Calculated properties

With PBE, we obtain for AgNaO [No. 111] a crystal density of 4.132 g/cm3, an average nearest-neighbour interatomic distance of 2.108 Å, a length of lattice vector a of 4.955 Å, a c-axis length of 9.616 Å and an average Na-site bond length (2 nearest neighbors) of 2.181 Å. With PBE+D3(BJ), we obtain for ZnSn2CuO4 [No. 99] a crystal density of 6.174 g/cm3, an average nearest-neighbour interatomic distance of 2.054 Å, a length of lattice vector a of 3.846 Å, a c-axis length of 7.825 Å and an average Cu-site bond length (4 nearest neighbors) of 1.954 Å. Calculations on Nb2CSi [Pmmn] with PBE yield a crystal density of 6.567 g/cm3, an average nearest-neighbour interatomic distance of 2.251 Å, a length of lattice vector a of 3.125 Å, a unit-cell edge length b of 4.780 Å, a c-axis length of 7.648 Å and an average Nb-site bond length (2 nearest neighbors) of 2.146 Å. With PBEsol, we obtain for Cd3HgS3Te [No. 8] a crystal density of 5.874 g/cm3, an average nearest-neighbour interatomic distance of 2.563 Å, a length of lattice vector a of 15.68 Å, a unit-cell edge length b of 4.247 Å, a c-axis length of 7.306 Å and a β (conventional cell) of 117.7 degrees. With PBEsol, we obtain for Mn2Y2O7 [No. 227] (biaxially strained by +1% in the (110) plane) a crystal density of 5.478 g/cm3, an average nearest-neighbour interatomic distance of 1.971 Å, a d_min(Mn–first shell) of 1.898 Å, a distance from manganese to the furthest atom in its first coordination sphere of 1.922 Å and an out-of-plane strain ε_⊥ for the (110) orientation of -0.710 %. Calculations on ZrGeSi2O8 [No. 143] with r2SCAN yield a crystal density of 2.577 g/cm3, an average nearest-neighbour interatomic distance of 1.653 Å, a length of lattice vector a of 5.278 Å, a c-axis length of 9.294 Å and an average Zr-site bond length (4 nearest neighbors) of 1.952 Å. With PBE, we obtain for cubic PbCsF3 a crystal density of 5.594 g/cm3, an average nearest-neighbour interatomic distance of 2.655 Å, a length of lattice vector a of 4.903 Å and an average F-site bond length (2 nearest neighbors) of 2.452 Å. Experimentally, it has a density of 6 g/cm³ and a = 4.775 Å (diffraction). With r2SCAN, we obtain for ScGaNb2O8 [C222] a crystal density of 4.644 g/cm3, an average nearest-neighbour interatomic distance of 1.956 Å, a length of lattice vector a of 5.459 Å, a unit-cell edge length b of 10.29 Å, a c-axis length of 5.457 Å and an average Ga-site bond length (6 nearest neighbors) of 2.044 Å. Calculations on Mg3B2S6 [No. 58] with PBE yield a crystal density of 2.332 g/cm3, an average nearest-neighbour interatomic distance of 2.035 Å, a length of lattice vector a of 5.648 Å, a unit-cell edge length b of 6.821 Å, a c-axis length of 10.60 Å and a mean first-shell distance at the S site of 1.835 Å. With PBEsol, we obtain for Al2In3PSb4 [No. 160] a crystal density of 4.990 g/cm3, an average nearest-neighbour interatomic distance of 2.668 Å, a length of lattice vector a of 4.409 Å, a c-axis length of 54.34 Å and an average P-site bond length (4 nearest neighbors) of 2.593 Å. With PBEsol, we obtain for rutile SnO2 a crystal density of 6.851 g/cm3, an average nearest-neighbour interatomic distance of 2.066 Å, a length of lattice vector a of 4.769 Å, a c-axis length of 3.212 Å and a minimum Sn–neighbor distance d_min of 2.066 Å. When it is measured, the density is 6.95 g/cm³ (298 K) and a = 4.72, c = 3.16 Å (rutile type). With PBEsol, we obtain for Au2LiN [No. 123] a crystal density of 9.993 g/cm3, an average nearest-neighbour interatomic distance of 2.037 Å, a length of lattice vector a of 4.154 Å, a c-axis length of 3.994 Å and an average Li-site bond length (2 nearest neighbors) of 1.997 Å. With PBEsol, we obtain for Ni7Ru [Im-3m] a crystal density of 9.697 g/cm3, an average nearest-neighbour interatomic distance of 2.424 Å, a length of lattice vector a of 5.597 Å and an average Ni-site bond length (8 nearest neighbors) of 2.424 Å. With PBEsol, we obtain for Na2TiCl6 [Fm-3m] a crystal density of 2.387 g/cm3, an average nearest-neighbour interatomic distance of 2.553 Å, a length of lattice vector a of 9.484 Å and an average Na-site bond length (12 nearest neighbors) of 3.353 Å. Calculations on VNF [No. 65] with PBEsol (remark: not the ground state) yield a crystal density of 4.448 g/cm3, an average nearest-neighbour interatomic distance of 1.917 Å, a length of lattice vector a of 6.267 Å, a unit-cell edge length b of 6.962 Å, a c-axis length of 2.873 Å and an average V-site bond length (6 nearest neighbors) of 1.966 Å. With r2SCAN, we obtain for BaAg2O2 [I41/amd] a crystal density of 6.898 g/cm3, an average nearest-neighbour interatomic distance of 2.178 Å, a length of lattice vector a of 5.856 Å, a c-axis length of 10.81 Å and an average Ba-site bond length (2 nearest neighbors) of 2.581 Å. With PBEsol, we obtain for CaH12O6I2 [No. 150] a crystal density of 2.707 g/cm3, an average nearest-neighbour interatomic distance of 1.208 Å, a length of lattice vector a of 8.370 Å, a c-axis length of 4.064 Å and an average I-site bond length (6 nearest neighbors) of 2.532 Å. In experiments on CaH12O6I2 (P321), the density is 2.55 g/cm³ (298 K) and a = 8.4, c = 4.26 Å (J1_3 type). With PBEsol, we obtain for ordered Sn0.25Ge0.75Se [No. 6] a crystal density of 5.862 g/cm3, an average nearest-neighbour interatomic distance of 2.689 Å, a length of lattice vector a of 4.041 Å, a unit-cell edge length b of 7.987 Å, a c-axis length of 5.728 Å and a β (conventional cell) of 91.34 degrees. With PBEsol, we obtain for PtSi [No. 198] a crystal density of 12.64 g/cm3, an average nearest-neighbour interatomic distance of 2.443 Å, a length of lattice vector a of 4.894 Å and an average Pt-site bond length (13 nearest neighbors) of 2.870 Å. Measurements on PtSi (MnP type, Pnma) find a density of 12.4 g/cm³. Calculations on W3ZrSi2Ge2 [No. 25] with PBEsol yield a crystal density of 11.12 g/cm3, an average nearest-neighbour interatomic distance of 2.586 Å, a length of lattice vector a of 3.112 Å, a unit-cell edge length b of 7.757 Å, a c-axis length of 5.220 Å and an average W-site bond length (12 nearest neighbors) of 2.832 Å. With r2SCAN, we obtain for Co2NiSi6 [No. 164] a crystal density of 5.053 g/cm3, an average nearest-neighbour interatomic distance of 2.284 Å, a length of lattice vector a of 3.773 Å, a c-axis length of 9.199 Å and an average Ni-site bond length (8 nearest neighbors) of 2.329 Å. With r2SCAN, we obtain for MgCr2S4 [Fd-3m] a crystal density of 3.239 g/cm3, an average nearest-neighbour interatomic distance of 2.422 Å, a length of lattice vector a of 10.17 Å and an average Mg-site bond length (4 nearest neighbors) of 2.422 Å. When MgCr2S4 (Fd-3m) is measured, a = 10.09 Å (powder XRD). With PBE, we obtain for AlGaIn3Sb5 [No. 1] (P1 ordering, 47% unlike pairs) a crystal density of 5.150 g/cm3, an average nearest-neighbour interatomic distance of 2.750 Å, a length of lattice vector a of 7.935 Å, a unit-cell edge length b of 9.144 Å and a c-axis length of 10.22 Å. Calculations on PtWSe4 [No. 156] with r2SCAN+rVV10 yield a crystal density of 8.854 g/cm3, an average nearest-neighbour interatomic distance of 2.526 Å, a length of lattice vector a of 3.543 Å, a c-axis length of 11.99 Å and an average Pt-site bond length (6 nearest neighbors) of 2.482 Å. Calculations on MgO2 [No. 225] with PBE yield a crystal density of 3.055 g/cm3, an average nearest-neighbour interatomic distance of 2.150 Å, a length of lattice vector a of 4.965 Å and a minimum Mg–neighbor distance d_min of 2.150 Å. In the lab, MgO2 (Pa-3) shows a density of 3.3 g/cm³. With PBEsol, we obtain for Sr2CrReO6 [Fm-3m] (+1.2% biaxial strain in the (110) plane) (remark: doubtful) a crystal density of 7.239 g/cm3, an average nearest-neighbour interatomic distance of 2.079 Å, a d_min(Cr–first shell) of 1.910 Å, a distance from chromium to the furthest atom in its first coordination sphere of 1.938 Å and an out-of-plane strain ε_⊥ for the (110) orientation of -1.090 %. With PBEsol, we obtain for GeBi2Se2Te2 [No. 119] a crystal density of 7.129 g/cm3, an average nearest-neighbour interatomic distance of 2.916 Å, a length of lattice vector a of 5.938 Å, a c-axis length of 11.94 Å and an average Bi-site bond length (6 nearest neighbors) of 2.983 Å. Calculations on InBP2 [P-4m2] with PBE yield a crystal density of 4.301 g/cm3, an average nearest-neighbour interatomic distance of 2.190 Å, a length of lattice vector a of 3.596 Å, a c-axis length of 5.601 Å and an average In-site bond length (4 nearest neighbors) of 2.507 Å. With PBE, we obtain for infinite-layer FeSrO2 (antiferromagnetic order between adjacent (100) planes) a crystal density of 5.323 g/cm3 and an average nearest-neighbour interatomic distance of 2.120 Å. Calculations on Pb2HfTiO6 [Amm2] with PBE yield a crystal density of 8.736 g/cm3, an average nearest-neighbour interatomic distance of 2.046 Å, a length of lattice vector a of 4.057 Å and a c-axis length of 8.566 Å. Calculations on ZnS [No. 180] with rev-vdW-DF2 yield a crystal density of 4.516 g/cm3, a length of lattice vector a of 3.778 Å, a c-axis length of 8.698 Å and an average Zn-site bond length (2 nearest neighbors) of 2.381 Å. When ZnS (α, P63mc) is measured, the density is 3.98 g/cm³ (300 K). With PBE+D3(BJ), we obtain for LiAsI4 [No. 12] a crystal density of 5.054 g/cm3, an average nearest-neighbour interatomic distance of 2.876 Å, a length of lattice vector a of 13.54 Å, a unit-cell edge length b of 4.069 Å, a c-axis length of 7.114 Å and a β (conventional cell) of 98.86 degrees.